First-principles data

Ca4InBi (P4mm) by PET-MAD-S 1.6 (machine-learned potential) (remark: without LO-TO splitting) -> ω_max(Γ) 213 cm⁻¹
CdHg3SeTe3 (Pmm2) by PBEsol (remark: without LO-TO splitting) -> ω_max(Γ) 167 cm⁻¹
ordered Sn0.25Si0.25Ge0.5 (I-42d), ε_biax = -2% in the (001) plane by PET-MAD-S 1.6 (machine-learned potential) (remark: without LO-TO splitting) -> ω_max(Γ) 397 cm⁻¹
hcp Al by MACE-MPA-0 (machine-learned potential) (remark: without LO-TO splitting) -> ω_max(Γ) 234 cm⁻¹
Ag4AsBr (R-3m) by PET-MAD-S 1.6 (machine-learned potential) (remark: without LO-TO splitting) -> ω_max(Γ) 209 cm⁻¹
AgBaLaTeO6 (F-43m) by r2SCAN+D4 (remark: without LO-TO splitting) -> ω_max(Γ) 707 cm⁻¹
wurtzite AlSb (P63mc) by r²SCAN (remark: without LO-TO splitting) -> ω_max(Γ) 323 cm⁻¹ [experiment: AlSb (F-43m): highest zone-centre phonon 319 cm⁻¹ (infrared reststrahlen reflectivity)]
ordered In0.25Al0.75N (P3m1) by PBE (remark: without LO-TO splitting) -> ω_max(Γ) 793 cm⁻¹